Q: What does DFT-PBE give for cubic zirconium dioxide in Fm-3m (1.5 GPa)?
A: The lattice parameter along the a axis is 5.108 angstrom, the calculated density is 6.143 g/cm³, the mean nearest-neighbor separation is 2.212 angstrom, the minimum distance from Zr to its nearest neighbors is 2.212 angstrom, the largest Zr–ligand distance in the first coordination shell is 2.212 angstrom and the relative volume variation is -0.625 %.
In the lab, ZrO2 (cubic, Fm-3m) at ambient pressure shows a density of 5.9 g/cm³ (stabilised with CaO). In the lab, ZrO2 (fluorite, Fm-3m) at ambient pressure shows a = 5.07 Å.

Q: What does DFT-PBE give for monoclinic CuF2 in P21/c (-1.5% uniaxial strain along [001]) (remark: not the ground state)?
A: The lattice parameter along the a axis is 3.359 angstrom, the b is 4.644 angstrom, the length of lattice vector c is 5.328 angstrom, the calculated density is 4.684 g/cm³, the mean nearest-neighbor separation is 1.944 angstrom and the minimum distance from F to its nearest neighbors is 1.944 angstrom.
In experiments on CuF2 (P21/c), a = 3.294, b = 4.568, c = 5.358 Å (4.2 K, neutron powder diffraction, on the paper's own axes). In experiments on unstrained CuF2 (P21/c), the density is 4.85 g/cm³.

Task: estimate the PBE+U result for B4Cd3Mn3O12 in R3.
Answer: lattice parameter along the a axis 8.659 angstrom and length of lattice vector c 12.96 angstrom

Q: What does DFT-r2SCAN give for Cd4SSe2Te in P3m1 (-0.5% biaxial strain in the (0001) plane)?
A: The lattice parameter along the a axis is 4.350 angstrom, the length of lattice vector c is 14.33 angstrom, the calculated density is 5.425 g/cm³, the mean nearest-neighbor separation is 2.638 angstrom, the minimum distance from Te to its nearest neighbors is 2.769 angstrom and the largest Te–ligand distance in the first coordination shell is 2.833 angstrom.

Task: estimate the DFT-PBEsol result for eta-Fe5Si3 ((0001) in-plane biaxial strain of -2.4%).
Answer: lattice parameter along the a axis 6.458 angstrom, length of lattice vector c 4.695 angstrom, calculated density 7.119 g/cm³, mean nearest-neighbor separation 2.253 angstrom, minimum distance from Si to its nearest neighbors 2.238 angstrom and largest Si–ligand distance in the first coordination shell 2.692 angstrom
Experimentally, unstrained Fe5Si3 (Mn5Si3 type, P63/mcm) has a = 6.755, c = 4.717 Å. Experimentally, unstrained Fe5Si3 (hexagonal, P63/mcm) has a density of 6.55 g/cm³.

Q: What does DFT-r2SCAN give for β-Sn-type indium antimonide ((001) in-plane biaxial strain of -1%)?
A: The lattice parameter along the a axis is 5.794 angstrom, the length of lattice vector c is 3.246 angstrom, the calculated density is 7.210 g/cm³, the mean nearest-neighbor separation is 3.009 angstrom, the minimum distance from Sb to its nearest neighbors is 3.009 angstrom and the largest Sb–ligand distance in the first coordination shell is 3.246 angstrom.
Measurements on unstrained InSb (cubic, F-43m) find a density of 5.78 g/cm³.

Q: What does DFT-PBEsol give for AlO4ScZn in R3m ((0001) in-plane biaxial strain of -1.2%)?
A: The lattice parameter along the a axis is 3.176 angstrom, the length of lattice vector c is 25.48 angstrom, the calculated density is 4.506 g/cm³, the mean nearest-neighbor separation is 1.919 angstrom, the minimum distance from Zn to its nearest neighbors is 1.943 angstrom and the largest Zn–ligand distance in the first coordination shell is 1.964 angstrom.

Task: estimate the DFT-PBEsol result for Fe3Ga2Mn3 in Amm2 ((010) in-plane biaxial strain of +1.5%).
Answer: lattice parameter along the a axis 4.145 angstrom, b 4.997 angstrom, length of lattice vector c 8.964 angstrom, calculated density 8.438 g/cm³, mean nearest-neighbor separation 2.434 angstrom and minimum distance from Mn to its nearest neighbors 2.386 angstrom

Task: estimate the DFT-PBEsol result for a sheet of MoTe4W.
Answer: lattice parameter along the a axis 3.421 angstrom, b 6.263 angstrom, mean nearest-neighbor separation 2.726 angstrom, distance between the outermost atomic planes 4.144 angstrom, minimum distance from Te to its nearest neighbors 2.687 angstrom and largest Te–ligand distance in the first coordination shell 2.806 angstrom

Task: estimate the PBE+U result for CaCrSnO5 in C2/c.
Answer: lattice parameter along the a axis 7.023 angstrom, b 9.270 angstrom, length of lattice vector c 7.388 angstrom and interaxial angle β in the conventional cell 115.5 degrees

Task: estimate the rev-vdW-DF2 result for AlB2N3 in Fmm2.
Answer: lattice parameter along the a axis 6.307 angstrom, b 8.166 angstrom, length of lattice vector c 4.690 angstrom, calculated density 2.492 g/cm³ and mean nearest-neighbor separation 1.518 angstrom

Task: estimate the DFT-r2SCAN result for GeHf2O8Zr in P2/m ((001) in-plane biaxial strain of -1%).
Answer: lattice parameter along the a axis 4.672 angstrom, b 3.126 angstrom, length of lattice vector c 9.590 angstrom, calculated density 7.694 g/cm³, mean nearest-neighbor separation 1.993 angstrom and minimum distance from Zr to its nearest neighbors 2.073 angstrom

Q: What does DFT-PBE give for AlGaO6Sc2 in R3?
A: The lattice parameter along the a axis is 5.165 angstrom, the length of lattice vector c is 13.68 angstrom, the calculated density is 4.455 g/cm³, the mean nearest-neighbor separation is 1.954 angstrom, the minimum distance from O to its nearest neighbors is 1.895 angstrom and the largest O–ligand distance in the first coordination shell is 2.198 angstrom.

Task: estimate the rVV10 result for CoH3Pb in Cmcm (4 GPa).
Answer: lattice parameter along the a axis 3.272 angstrom, b 13.36 angstrom, length of lattice vector c 4.916 angstrom, calculated density 8.321 g/cm³, mean nearest-neighbor separation 1.496 angstrom and minimum distance from Co to its nearest neighbors 1.582 angstrom

Q: What does DFT-PBEsol give for NbO8RuW2 in Cmmm?
A: The lattice parameter along the a axis is 6.860 angstrom, the b is 6.908 angstrom, the length of lattice vector c is 5.581 angstrom, the calculated density is 8.661 g/cm³, the mean nearest-neighbor separation is 1.974 angstrom and the minimum distance from O to its nearest neighbors is 1.944 angstrom.

Task: estimate the DFT-PBE result for LiSbTe2 in R-3m (-1% biaxial strain in the (0001) plane).
Answer: lattice parameter along the a axis 4.298 angstrom, length of lattice vector c 21.32 angstrom, calculated density 5.609 g/cm³, mean nearest-neighbor separation 3.035 angstrom, minimum distance from Sb to its nearest neighbors 3.087 angstrom and largest Sb–ligand distance in the first coordination shell 3.087 angstrom

Task: estimate the DFT-PBEsol result for Co3GePd3Si2 in Pm.
Answer: lattice parameter along the a axis 5.963 angstrom, b 3.596 angstrom, length of lattice vector c 5.989 angstrom, calculated density 9.046 g/cm³, mean nearest-neighbor separation 2.303 angstrom and interaxial angle β in the conventional cell 116.7 degrees

Q: What does DFT (LDA) give for Al4Ni in C2/m (10 GPa)?
A: The lattice parameter along the a axis is 8.823 angstrom, the b is 2.699 angstrom, the length of lattice vector c is 6.441 angstrom, the calculated density is 4.232 g/cm³, the mean nearest-neighbor separation is 2.486 angstrom and the minimum distance from Ni to its nearest neighbors is 2.465 angstrom.

Task: estimate the DFT-PBE result for MoW in Cmmm ((001) in-plane biaxial strain of -1%).
Answer: lattice parameter along the a axis 3.141 angstrom, b 4.447 angstrom, length of lattice vector c 13.58 angstrom, calculated density 14.70 g/cm³, mean nearest-neighbor separation 2.722 angstrom and minimum distance from Mo to its nearest neighbors 2.722 angstrom

Task: estimate the DFT-r2SCAN result for TiMo7 in P2/m.
Answer: lattice parameter along the a axis 2.746 angstrom, b 8.894 angstrom, length of lattice vector c 5.215 angstrom, calculated density 9.527 g/cm³, mean nearest-neighbor separation 2.715 angstrom and interaxial angle β in the conventional cell 100.0 degrees

Task: estimate the DFT-PBE result for HfSi4Ti2Zr in Pm ((001) in-plane biaxial strain of -1%).
Answer: lattice parameter along the a axis 5.111 angstrom, b 3.681 angstrom, length of lattice vector c 6.843 angstrom, calculated density 6.163 g/cm³, mean nearest-neighbor separation 2.527 angstrom and minimum distance from Hf to its nearest neighbors 2.646 angstrom

Q: What does DFT-PBE give for ErDy4Mn6In18 in I-4?
A: The lattice parameter along the a axis is 9.967 angstrom and the length of lattice vector c is 14.11 angstrom.

Q: What does DFT-PBE give for Ga2AlN2P in P3m1 (+1.5% biaxial strain in the (0001) plane)?
A: The lattice parameter along the a axis is 3.450 angstrom, the length of lattice vector c is 16.77 angstrom, the calculated density is 4.333 g/cm³, the mean nearest-neighbor separation is 2.029 angstrom, the minimum distance from Al to its nearest neighbors is 1.898 angstrom and the largest Al–ligand distance in the first coordination shell is 2.044 angstrom.

Q: What does DFT-PBE give for WC-type NbN in P-6m2?
A: The lattice parameter along the a axis is 2.960 angstrom, the length of lattice vector c is 2.881 angstrom, the calculated density is 8.123 g/cm³, the mean nearest-neighbor separation is 2.235 angstrom and the shortest interatomic distance involving Nb is 2.235 angstrom.
Experimentally, it has a = 2.95 Å (WC type, Nb-rich limit of homogeneity range). Experimentally, NbN (δ, cubic, Fm-3m) has a density of 8.3 g/cm³.

Q: What does DFT-PBEsol give for magnesium silver antimonide (MgAgSb) in F-43m?
A: The lattice parameter along the a axis is 6.471 angstrom, the calculated density is 6.224 g/cm³, the mean nearest-neighbor separation is 2.802 angstrom, the minimum distance from Sb to its nearest neighbors is 2.802 angstrom and the largest Sb–ligand distance in the first coordination shell is 2.802 angstrom.

Q: What does PBE+D3(BJ) give for MoSSe in P-6m2 ((0001) in-plane biaxial strain of +1.2%)?
A: The lattice parameter along the a axis is 3.248 angstrom, the length of lattice vector c is 12.33 angstrom, the calculated density is 6.102 g/cm³, the mean nearest-neighbor separation is 2.472 angstrom, the minimum distance from Mo to its nearest neighbors is 2.423 angstrom and the largest Mo–ligand distance in the first coordination shell is 2.520 angstrom.

Task: estimate the DFT-PBEsol result for GePd2Pt2Si3 in Pm.
Answer: lattice parameter along the a axis 5.588 angstrom, b 3.571 angstrom, length of lattice vector c 6.031 angstrom, calculated density 10.49 g/cm³, mean nearest-neighbor separation 2.440 angstrom and interaxial angle β in the conventional cell 90.09 degrees

Q: What does DFT-r2SCAN give for a sheet of Pt2S2SeSnTe3 (uniaxial strain εxx = -1.2%, x ∥ shortest lattice vector)?
A: The lattice parameter along the a axis is 6.517 angstrom, the b is 6.601 angstrom, the mean nearest-neighbor separation is 2.525 angstrom, the distance between the outermost atomic planes is 3.236 angstrom, the minimum distance from S to its nearest neighbors is 2.393 angstrom and the largest S–ligand distance in the first coordination shell is 2.584 angstrom.

Task: estimate the DFT-PBEsol result for tetragonal perovskite strontium stannate (+1.5% axial strain in the [001] direction).
Answer: lattice parameter along the a axis 5.645 angstrom, length of lattice vector c 8.378 angstrom, calculated density 6.327 g/cm³, mean nearest-neighbor separation 2.168 angstrom, minimum distance from O to its nearest neighbors 2.051 angstrom and largest O–ligand distance in the first coordination shell 2.095 angstrom
In the lab, unstrained SrSnO3 (orthorhombic, Pnma) shows a density of 6.56 g/cm³ (powder, X-ray density).

Q: What does DFT-PBE give for AuCu9Ga2 in P3m1 ((0001) in-plane biaxial strain of -1.6%)?
A: The lattice parameter along the a axis is 2.685 angstrom, the length of lattice vector c is 25.51 angstrom, the calculated density is 9.469 g/cm³, the mean nearest-neighbor separation is 2.594 angstrom, the minimum distance from Au to its nearest neighbors is 2.685 angstrom and the largest Au–ligand distance in the first coordination shell is 2.811 angstrom.

Task: estimate the DFT-PBE result for CNbTa in P3m1.
Answer: lattice parameter along the a axis 3.129 angstrom, length of lattice vector c 24.89 angstrom, calculated density 11.25 g/cm³, mean nearest-neighbor separation 2.196 angstrom, minimum distance from Nb to its nearest neighbors 2.195 angstrom and largest Nb–ligand distance in the first coordination shell 2.201 angstrom

Q: What does DFT-PBE give for C15 V2Zr in Fd-3m?
A: The lattice parameter along the a axis is 7.357 angstrom, the calculated density is 6.443 g/cm³ and the mean nearest-neighbor separation is 2.751 angstrom.
In the lab, V2Zr (Fd-3m) shows a = 7.439 Å (C15) and a density of 6.4 g/cm³.